DFT results

With r2SCAN, we obtain for MgVFe4 in F-43m (on the lattice of MgTiFe4) (remark: doubtful; without LO-TO splitting) a top optical phonon of 374 cm-1.

Calculations on MgYAu2Cd2 in No. 164 ((0001) in-plane biaxial strain of +1.5%) with PET-MAD-S 1.6 (machine-learned potential) (remark: without LO-TO splitting) yield a top optical phonon of 235 cm-1.

With r2SCAN, we obtain for Li2MgGeSe3S in No. 1 (remark: without LO-TO splitting) a top optical phonon of 377 cm-1.

Calculations on Mg6Pd2Ga in No. 164 with PET-MAD-S 1.6 (machine-learned potential) (remark: without LO-TO splitting) yield a top optical phonon of 314 cm-1.

Calculations on K2MgH3F in Immm (at 1.5 GPa) with PBEsol (remark: without LO-TO splitting) yield a top optical phonon of 1316 cm-1.

Calculations on aluminum monosulfide in No. 194 with HSE06+D3 (remark: without LO-TO splitting) yield a top optical phonon of 510 cm-1.

Calculations on GaScIn2N4 in No. 8 ((100) in-plane biaxial strain of -2%) with MACE-MPA-0 (machine-learned potential) (remark: without LO-TO splitting) yield a top optical phonon of 570 cm-1.

Calculations on Fr3CsBr4I4 in No. 38 with SOGGA (remark: without LO-TO splitting) yield a top optical phonon of 198 cm-1.

Calculations on hcp Hf in P63/mmc (+1% biaxial strain in the (10-10) plane) with HSEsol (remark: without LO-TO splitting) yield a top optical phonon of 96 cm-1.

With r2SCAN, we obtain for ordered Sc0.6In0.4N in No. 166 (remark: without LO-TO splitting) a top optical phonon of 642 cm-1.

With PBEsol, we obtain for Hf2InN in No. 160 (remark: without LO-TO splitting) a top optical phonon of 534 cm-1.

With PBEsol, we obtain for Hf2ZrTiN4 in No. 65 (remark: without LO-TO splitting) a top optical phonon of 579 cm-1.

With rVV10, we obtain for ReMoS3Te in No. 156 (remark: without LO-TO splitting) a top optical phonon of 429 cm-1.

Calculations on ordered Sn0.5Si0.125Ge0.375 in No. 8 (under uniaxial strain of +0.5% in the [001] direction) with PBEsol (remark: without LO-TO splitting) yield a top optical phonon of 350 cm-1.

Calculations on B11 TiAg in P4/nmm (+2.4% uniaxial strain along [110], other dimensions held) with HISS (remark: without LO-TO splitting) yield a top optical phonon of 319 cm-1.

With PET-OMat-S (machine-learned potential), we obtain for Al8PAs6Sb in R3m (remark: without LO-TO splitting) a top optical phonon of 427 cm-1.

Calculations on KIrS2 in No. 160 (under uniaxial strain of +3% in the [0001] direction) with PET-OMAD-S+D3(BJ) (machine-learned potential) (remark: without LO-TO splitting) yield a top optical phonon of 352 cm-1.

With HSE06+D3(BJ), we obtain for Li2ThBr6 in No. 162 (remark: without LO-TO splitting) a top optical phonon of 260 cm-1.

Calculations on ordered AuTe0.5S0.5 in No. 36 with PBEsol (remark: without LO-TO splitting) yield a top optical phonon of 272 cm-1.

With r2SCAN, we obtain for Mg2Cd4SeTe5 in No. 156 (remark: without LO-TO splitting) a top optical phonon of 300 cm-1.

Calculations on In2GaAlP4 in P3m1 (at 4 GPa) with GFN1-xTB (tight binding) (remark: without LO-TO splitting) yield a top optical phonon of 413 cm-1.

With PET-MAD-S 1.6 (machine-learned potential), we obtain for Sr6CuN in No. 12 (lattice fixed to that of Sr6AuN) (remark: without LO-TO splitting) a top optical phonon of 258 cm-1.

With PET-OMAD-S+D3(BJ) (machine-learned potential), we obtain for ordered W0.25Mo0.75S2 in No. 187 (applied [1-100]–[0001] shear of +1.12%) (remark: without LO-TO splitting) a top optical phonon of 470 cm-1.

Calculations on FrYSe2 in R-3m (+1.6% uniaxial strain along [11-20]) with HSE06 (remark: without LO-TO splitting) yield a top optical phonon of 200 cm-1.

With PBEsol, we obtain for La3PS2 in Immm (remark: without LO-TO splitting) a top optical phonon of 269 cm-1.

With PBEsol, we obtain for CsLi2RhCl6 in No. 148 (under 6 GPa pressure) (remark: without LO-TO splitting) a top optical phonon of 396 cm-1.

With r2SCAN, we obtain for zinc-blende ZnS (under uniaxial strain of -2% in the [001] direction) (remark: without LO-TO splitting) a top optical phonon of 277 cm-1. When unstrained ZnS (F-43m) is measured, the highest zone-centre phonon is 277.5 cm⁻¹ (16 K, Raman scattering).

Calculations on RbAu in Fm-3m with LC-ωPBE (remark: without LO-TO splitting) yield a top optical phonon of 62 cm-1.

Calculations on InAl2GaP2Sb2 in Pm with HSE06 (remark: without LO-TO splitting) yield a top optical phonon of 436 cm-1.

Calculations on ZrAl3-type Pd3In ((100) in-plane biaxial strain of +1%) with PBEsol (remark: without LO-TO splitting) yield a top optical phonon of 204 cm-1.

With BEEF-vdW, we obtain for TaPt in No. 63 (remark: without LO-TO splitting) a top optical phonon of 185 cm-1.

With PBEsol, we obtain for CdZn5S4Se2 in No. 156 (applied [0001]–[11-20] shear of +4.5%) (remark: without LO-TO splitting) a top optical phonon of 337 cm-1.